## MgNiZn10 (Imm2), on the lattice of NiPdZn10
HSE06 results
calculated E$_g$: 0.00 eV

## W-Rh compound W$_5$Rh (No. 123), lattice parameters set to Cr$_5$Rh values
PBEsol+SOC results
calculated E$_g$: 0.00 eV

## stannite Cu$_2$ZnSiS$_4$, biaxial ε$_∥$ = +1.6%, (110) plane
PBEsol results
calculated E$_g$: 1.13 eV
experiment: unstrained Cu2ZnSiS4 (wurtz-stannite, Pmn21): band gap = 3.1 eV (indirect, E parallel to c, extrapolated to 0 K)

## ordered HgS$_{0.5}$Se$_{0.5}$ (No. 160), ordered, space group R3m, 12% unlike pairs
HSE06 results
calculated E$_g$: 0.00 eV

## Ti-Ta-Sn compound Ti$_2$TaSn (No. 131), biaxial ε$_∥$ = +1%, (001) plane
PBEsol results
calculated E$_g$: 0.00 eV

## magnesium chromium oxide Mg$_3$CrO$_6$ (No. 146)
HSE06 results
calculated E$_g$: 1.94 eV

## Ru-Co compound RuCo$_7$ (No. 187)
HSE06 results
calculated E$_g$: 0.00 eV

## B2 NiZn
HSE06 results
calculated E$_g$: 0.00 eV

## Ag1 B1 C4 P4 (No. 215)
r2SCAN results
calculated E$_g$: 3.25 eV

## Y3Ni3Zn2N2 (R-3m)
r2SCAN results
calculated E$_g$: 0.00 eV

## Zr-Ir-Rh-Ni compound Zr$_8$Ir$_5$RhNi$_2$ (No. 8)
HISS results
calculated E$_g$: 0.00 eV

## Ga4 H4 Li3 Rb1 (Pm)
PBEsol results
calculated E$_g$: 0.16 eV

## Cu1 P1 Se1 Te1 (No. 160)
HSEsol results
calculated E$_g$: 0.25 eV

## zirconium oxide Zr$_3$O (No. 167)
HSE06 results
calculated E$_g$: 0.00 eV

## WMo2S6, sheet
evGW0@PBEsol results
calculated E$_g$: 2.75 eV

## Mg1 Se2 Te4 Zn5 (No. 156), uniaxial strain ∥ [1$\bar{1}$00]: +0.75%
HSE06 results
calculated E$_g$: 1.64 eV

## PtSn4-type IrSn$_4$
r2SCAN results
calculated E$_g$: 0.00 eV
experiment: IrSn4 (I41/acd): band gap = 0 eV (a metal, no gap)

## lead cadmium tin selenide PbCdSn$_2$Se$_4$ (No. 67)
PBEsol results
calculated E$_g$: 0.00 eV

## Ge1 P2 Zn1 (No. 39)
B1WC results
calculated E$_g$: 0.94 eV
experiment: Ge1 P2 Zn1 (chalcopyrite, I-42d): band gap = 2.2 eV (0 K, direct)

## orthorhombic ZnSiN$_2$, +1.5% shear deformation between [001] and [100]
mBJ results
calculated E$_g$: 4.40 eV

## C4 Ge2 Si1 Sn1 (No. 40)
HSE06 results
calculated E$_g$: 2.07 eV

## Pt-Al compound Pt$_2$Al (No. 62), biaxial ε$_∥$ = +1%, (100) plane
r2SCAN results
calculated E$_g$: 0.00 eV

## lanthanum bismuth indium oxide LaBiIn$_2$O$_6$ (No. 187)
r2SCANh results
calculated E$_g$: 2.33 eV

## HfFe2Pd9 (P4/mmm)
PBEsol results
calculated E$_g$: 0.00 eV

## Hg2 Mn2 S1 Te3 (No. 160)
HSE06 results
remark: not the ground state
calculated E$_g$: 0.00 eV

## HfPt2Ni (I4/mmm)
HSE06 results
calculated E$_g$: 0.00 eV

## C$_{18}$H$_{12}$ClN$_3$O$_3$ (No. 2), pressure: 8 GPa
LDA results
calculated E$_g$: 1.88 eV

## calcium cadmium copper oxide Ca$_2$CdCuO$_4$ (No. 65)
LDA results
calculated E$_g$: 0.00 eV

## La-Co-Au-Ga compound LaCoAuGa$_2$ (No. 129)
optPBE-vdW results
calculated E$_g$: 0.00 eV

## C2 Ge1 Si4 (No. 160)
rev-vdW-DF2 results
calculated E$_g$: 0.00 eV

## Ba2 Co1 O2 S2 Zn1 (No. 156), biaxial ε$_∥$ = +3.6%, (0001) plane
v2-sregTM results
calculated E$_g$: 1.42 eV

## CdZnTe2 (Pna21), -3.6% uniaxial strain along [001]
M05-2X results
calculated E$_g$: 4.39 eV